Simulation summary

MACE-MPA-0 (machine-learned potential) gives orthorhombic InBi$_2$Se$_4$ (Pbam, #55) (remark: doubtful: it relaxed to a cell whose proportions differ from the given one's by over 8%) a lowest optical phonon at the zone centre (negative if imaginary) of 26.24 cm⁻¹.
GGA-PBEsol predicts that monoclinic Cs$_2$UO$_2$Cl$_4$ (C2/m, #12) (under biaxial strain of +1.5% in the (010) plane) has an energy relative to the unstrained cell of 0.972 meV/atom and a mean in-plane stress, positive in tension of 0.357 GPa.
HSE06 gives Nb2AuAl (I4/mmm) a volume of 16.6 Å³ per atom.
GGA-PBEsol predicts that monoclinic ordered YTa$_{0.5}$Nb$_{0.5}$O$_4$ (P2, #3) has an electron effective mass of 2.60 electron masses.
r²SCAN predicts that trigonal RbIrSbO$_6$ (P312, #149) (with the lattice vectors of RbIrAsO$_6$) has a density of states within about 0.2 eV of the Fermi level of 0.922 states/eV per atom.
EAM (force field) predicts that tetragonal FePt$_3$ (P4/mmm, #123) has a volume of 13.9 Å³ per atom. In the lab, FePt3 (Pm-3m) shows a volume of 14.42 Å³/atom (diffraction).
TASK predicts that trigonal NaCuCdS$_2$ (P3m1, #156) (P = 6 GPa) has a computed smallest direct gap of 1.465 eV.
r²SCAN predicts that ε-Bi$_2$O$_3$ (Pccn, #56) (-1% [100] uniaxial strain) has a lattice constant a of 5.033 Å, a lattice constant b of 12.71 Å, a lattice constant c of 5.616 Å, a density of 8.617 g/cm³, a mean distance to the nearest neighbour of 2.118 Å and a shortest distance from Bi to its first shell of neighbours of 2.100 Å. Experiment gives Bi2O3 (Pccn) a = 4.955, b = 12.73, c = 5.585 Å (293 K, diffraction, on the paper's own axes). Experiment gives unstrained Bi2O3 (α, P21/c) a density of 9.4 g/cm³ (X-ray density).
rVV10 predicts that monoclinic C$_{13}$H$_{10}$N$_4$Te$_5$ (C2, #5) (under biaxial strain of +1.5% in the (010) plane) has a computed smallest direct gap of 1.126 eV.
PET-OMat-S (machine-learned potential) gives tetragonal HfV$_2$In (P4/mmm, #123) (remark: not the ground state) a formation energy of 0.14 eV per atom.
rev-vdW-DF2 predicts that hexagonal NbMo$_2$Se$_4$Te$_2$ (P$\bar{6}$m2, #187) has a density of states within about 0.2 eV of the Fermi level of 0.446 states/eV per atom, a spin polarisation near the Fermi level of -8.32 % and a largest spin moment on one atom of 0.234 μB.
MACE-MPA-0 (machine-learned potential) gives triclinic Sr$_4$Ru$_2$CoNiSi$_4$ (P1, #1) a transverse speed of sound in a polycrystal of 2.290 km/s and an elastic Debye temperature of 262.2 K.
LDA gives InGeTe3 (P-31m) (+1% biaxial strain in the (0001) plane) a computed band gap of 0.15 eV.
GGA-PBEsol gives tetragonal ordered In$_{0.8}$Al$_{0.2}$P$_{0.6}$As$_{0.4}$ (I$\bar{4}$m2, #119) (remark: without LO-TO splitting) a highest zone-center phonon of 356 cm⁻¹.
WC predicts that orthorhombic LaZn$_2$GeC (Cmcm, #63) (under biaxial strain of +1.6% in the (001) plane) has a density of states within about 0.2 eV of the Fermi level of 0.417 states/eV per atom.
LDA predicts that tetragonal CoNi$_3$Cu$_4$ (P$\bar{4}$m2, #115) has a computed band gap of 0.00 eV.
GGA-PBEsol predicts that rhombohedral CeZnPO (R$\bar{3}$m, #166) has a density of states within about 0.2 eV of the Fermi level of 1.371 states/eV per atom, a spin polarisation near the Fermi level of 92.21 % and a largest spin moment on one atom of 0.842 μB.
HSEsol gives orthorhombic Ca$_2$SnO$_4$ (Pbam, #55) ((010) in-plane biaxial strain of +3%, no out-of-plane cell relaxation) a computed smallest direct gap of 4.071 eV. Experiment gives unstrained Ca2SnO4 (Pbam) a band gap of 5.05 eV.
r²SCAN+SOC predicts that monoclinic Y$_3$LuC$_3$ (Cc, #9) has a hole mass (harmonic mean over directions) of 0.228 m_e.
r²SCAN+rVV10 gives trigonal Ir$_3$Si$_2$ (P$\bar{3}$m1, #164) ((0001) in-plane biaxial strain of +2%, no out-of-plane cell relaxation) a density of states within about 0.2 eV of the Fermi level of 0.204 states/eV per atom.
vdW-DF-C09 predicts that monoclinic Ag$_5$Se$_2$Cl (C2/m, #12) (under biaxial strain of +2.4% in the (001) plane) has a hole mass (harmonic mean over directions) of 0.635 m_e.
SevenNet-l3i5 (machine-learned potential) gives rhombohedral Cd$_2$In$_3$MnS$_8$ (R$\bar{3}$m, #166) a formation energy of -0.59 eV per atom.
GGA-PBEsol predicts that hexagonal Y$_3$MnAl$_3$SiGe (P$\bar{6}$, #174) (antiferromagnetic order between adjacent (10$\bar{1}$0) planes) has a density of states within about 0.4 eV of the Fermi level of 0.526 states/eV per atom, a largest spin moment on one atom of 2.039 μB and an energy relative to the ferromagnetic start of 3.34 meV per Mn atom.
SevenNet-0 (machine-learned potential) predicts that monoclinic Mo$_3$Ni$_2$AgAl$_{15}$ (Cm, #8) has a volume of 15.4 Å³ per atom.